{"formula": "ordered PdGe0.5Si0.5", "sg": "Pmc21, No. 26", "case": "+5.4% shear strain between [001] and [100]", "xc": "PBEsol", "mean distance to the nearest neighbour [Å]": 2.440, "shortest distance from Pd to its first shell of neighbours [Å]": 2.417, "longest distance from Pd to its first shell of neighbours [Å]": 2.924}
{"formula": "PbSrF4", "sg": "R-3m, No. 166", "xc": "optB88-vdW", "electron effective mass [electron masses]": 0.60}
{"formula": "rock-salt ZrN", "sg": "Fm-3m", "xc": "MACE-MPA-0 (machine-learned potential)", "volume [Å³ per atom]": 12.2, "observed": "volume = 11.99 Å³/atom (diffraction)"}
{"formula": "TiPt2CoSi4", "sg": "Pm, No. 6", "xc": "MACE-MPA-0 (machine-learned potential)", "volume [Å³ per atom]": 14.5}